Calculated properties

Crystal  Symmetry  Functional  Remark  Result  observed
TiGeN2O  Cm  MACE-MPA-0 (machine-learned potential)  -  shear modulus (Hill average) 46.26 GPa; Young's modulus (Hill average) 116.3 GPa; Poisson's ratio (Hill average) 0.257  -
Si2GeC  I2_12_12_1  GGA-PBEsol  -  shear modulus (Hill average) 90.35 GPa; Young's modulus (Hill average) 219.9 GPa; energy of mixing from Si3Ge and GeC3 in the P-4m2 structure -54.41 meV/atom  -
Al3In3Ga2P2As6  Pm  PET-OMat-S (machine-learned potential)  -  shear modulus (Hill average) 34.40 GPa; Young's modulus (Hill average) 86.76 GPa; highest zone-centre vibration of the computed cell 395.4 cm⁻¹; energy of mixing from In3GaPAs3 and Al3GaPAs3 in the Pm structure 8.885 meV/atom; Poisson's ratio (Hill average) 0.261; Vickers hardness (empirical estimate) 5.194 GPa  -
HgZnSeS  R3m  Stillinger-Weber (force field)  -  shear modulus (Hill average) 25.48 GPa; Young's modulus (Hill average) 67.99 GPa; elastic constant C11 100.5 GPa; elastic constant C12 51.10 GPa; elastic constant C13 49.22 GPa; elastic constant C33 116.7 GPa  -
bcc tungsten  -  EAM (force field)  -  shear modulus (Hill average) 158.5 GPa; Young's modulus (Hill average) 405.9 GPa; elastic constant C11 514.8 GPa; elastic constant C12 204.8 GPa; elastic constant C44 160.9 GPa; Poisson's ratio (Hill average) 0.280  shear modulus 150 GPa, Young's modulus 400 GPa (wire), C11 523.3 GPa (single crystal, 298 K), C12 198 GPa (cubic, single crystal, 293 K), C44 151.4 GPa (single crystal), Poisson's ratio 0.28 (wire)
ScVSi2  Pmc2_1  PET-OMat-S (machine-learned potential)  -  shear modulus (Hill average) 82.19 GPa; Young's modulus (Hill average) 202.6 GPa; Poisson's ratio (Hill average) 0.233; longitudinal speed of sound in a polycrystal 7.583 km/s; transverse speed of sound in a polycrystal 4.476 km/s; elastic Debye temperature 593.6 K  -
Pt3LiPd  P2/m  PET-OMat-S (machine-learned potential)  -  shear modulus (Hill average) 69.70 GPa; Young's modulus (Hill average) 184.5 GPa; highest zone-centre vibration of the computed cell 369.9 cm⁻¹; energy of mixing from Pt3Pd2 and Pt3Li2 in the R-3m structure -63.07 meV/atom  -
FeCoNi2  Pmmm  EAM (force field)  -  shear modulus (Hill average) 64.42 GPa; Young's modulus (Hill average) 170.7 GPa; Poisson's ratio (Hill average) 0.325; longitudinal speed of sound in a polycrystal 5.352 km/s; transverse speed of sound in a polycrystal 2.726 km/s; elastic Debye temperature 407.4 K  -
ScInAl2O6  R3  MACE-MPA-0 (machine-learned potential)  -  shear modulus (Hill average) 91.13 GPa; Young's modulus (Hill average) 235.6 GPa; highest zone-centre vibration of the computed cell 662.7 cm⁻¹; energy of mixing from InAlO3 and ScAlO3 in the R32 structure 4.225 meV/atom; Poisson's ratio (Hill average) 0.293; longitudinal speed of sound in a polycrystal 8.006 km/s  -
Nb4ZnAg2Al6Si3  Pmm2  PET-OMat-S (machine-learned potential)  -  shear modulus (Hill average) 77.11 GPa; Young's modulus (Hill average) 192.7 GPa; highest zone-centre vibration of the computed cell 368.2 cm⁻¹  -
La2YLuO6  P3m1  GGA-PBE  -  shear modulus (Hill average) 25.36 GPa; Young's modulus (Hill average) 71.11 GPa; elastic constant C11 205.5 GPa; elastic constant C12 135.2 GPa; elastic constant C13 78.40 GPa  -
Hf2GeSiO8  I-4  GGA-PBE  -  shear modulus (Hill average) 92.95 GPa; Young's modulus (Hill average) 244.4 GPa; elastic constant C11 403.8 GPa; elastic constant C12 180.8 GPa; elastic constant C13 135.1 GPa; elastic constant C33 301.5 GPa  -
SrCaZr2Nb4O16  C2  MACE-MPA-0 (machine-learned potential)  -  shear modulus (Hill average) 47.20 GPa; Young's modulus (Hill average) 126.6 GPa; highest zone-centre vibration of the computed cell 776.8 cm⁻¹; energy of mixing from CaZrNb2O8 and SrZrNb2O8 in the C2 structure 1.398 meV/atom  -
SnGeSiN4  P2_1/m  GGA-PBEsol  -  shear modulus (Hill average) 60.36 GPa; Young's modulus (Hill average) 162.5 GPa; Poisson's ratio (Hill average) 0.346; Vickers hardness (empirical estimate) 9.114 GPa; longitudinal speed of sound in a polycrystal 7.144 km/s  -
ordered PbS0.4Se0.6  C2/m  PET-OMAD-S (machine-learned potential)  -  shear modulus (Hill average) 23.51 GPa; Young's modulus (Hill average) 60.87 GPa; Poisson's ratio (Hill average) 0.294; longitudinal speed of sound in a polycrystal 3.152 km/s; transverse speed of sound in a polycrystal 1.701 km/s; elastic Debye temperature 187.7 K  -
In8AlGa3P12  P1  PET-OMAD-S (machine-learned potential)  -  shear modulus (Hill average) 33.21 GPa; Young's modulus (Hill average) 85.87 GPa; highest zone-centre vibration of the computed cell 412.1 cm⁻¹; energy of mixing from In2GaP3 and In2AlP3 in the Cm structure 0.169 meV/atom; Poisson's ratio (Hill average) 0.293; Vickers hardness (empirical estimate) 5.014 GPa  -
zinc blende gallium antimonide  F-43m  GGA-PBEsol  -  shear modulus (Hill average) 30.45 GPa; Young's modulus (Hill average) 76.16 GPa; elastic constant C11 79.52 GPa; elastic constant C12 36.64 GPa; elastic constant C44 38.51 GPa; Poisson's ratio (Hill average) 0.251  shear modulus 34.2 GPa (isotropic average of measured elastic constants), Young's modulus 76 GPa (cubic, 298 K), C11 90.89 GPa (zinc blende), C12 40.4 GPa (ZnS type, single crystal, adiabatic), C44 43.22 GPa (single crystal, 300 K), Poisson's ratio 0.31 (zincblende)
Al3GaTeSeS2  P1  SevenNet-l3i5 (machine-learned potential)  -  shear modulus (Hill average) 14.71 GPa; Young's modulus (Hill average) 38.32 GPa; highest zone-centre vibration of the computed cell 414.5 cm⁻¹; energy of mixing from Al4TeSeS2 and Ga4TeSeS2 in the Pm structure -8.864 meV/atom; Poisson's ratio (Hill average) 0.303; longitudinal speed of sound in a polycrystal 3.990 km/s  -
Mg2TiSiO6  R3  MACE-MPA-0 (machine-learned potential)  -  shear modulus (Hill average) 101.9 GPa; Young's modulus (Hill average) 258.0 GPa; highest zone-centre vibration of the computed cell 794.5 cm⁻¹; energy of mixing from MgSiO3 and MgTiO3 in the R3c structure 2.433 meV/atom; Poisson's ratio (Hill average) 0.266; longitudinal speed of sound in a polycrystal 9.148 km/s  -
Ag2PdSn  Pmn21  PET-MAD-S 1.6 (machine-learned potential)  -  shear modulus (Hill average) 27.82 GPa; Young's modulus (Hill average) 76.50 GPa; Poisson's ratio (Hill average) 0.375; longitudinal speed of sound in a polycrystal 3.670 km/s; transverse speed of sound in a polycrystal 1.641 km/s; elastic Debye temperature 211.4 K  -
ordered InP0.5Sb0.5  Cm  GGA-PBE  doubtful  shear modulus (Hill average) 23.94 GPa; Young's modulus (Hill average) 61.20 GPa; Poisson's ratio (Hill average) 0.278; Vickers hardness (empirical estimate) 3.615 GPa; longitudinal speed of sound in a polycrystal 3.908 km/s; transverse speed of sound in a polycrystal 2.166 km/s  -
In3GaAs3P  Amm2  MACE-MPA-0+D3(BJ) (machine-learned potential)  -  shear modulus (Hill average) 23.31 GPa; Young's modulus (Hill average) 61.94 GPa; energy of mixing from In3GaP4 and In3GaAs4 in the Amm2 structure 11.03 meV/atom; Poisson's ratio (Hill average) 0.329; Vickers hardness (empirical estimate) 3.520 GPa; longitudinal speed of sound in a polycrystal 4.175 km/s  -
MgCdZnO3  P3m1  GGA-PBE  -  shear modulus (Hill average) 30.10 GPa; Young's modulus (Hill average) 82.59 GPa; elastic constant C11 154.8 GPa; elastic constant C12 78.20 GPa; elastic constant C13 75.58 GPa  -
ordered SnTe0.75Se0.25  Pm-3m  GGA-PBE  doubtful  shear modulus (Hill average) 27.47 GPa; Young's modulus (Hill average) 67.84 GPa; Poisson's ratio (Hill average) 0.235; longitudinal speed of sound in a polycrystal 3.594 km/s; transverse speed of sound in a polycrystal 2.115 km/s; elastic Debye temperature 220.6 K  -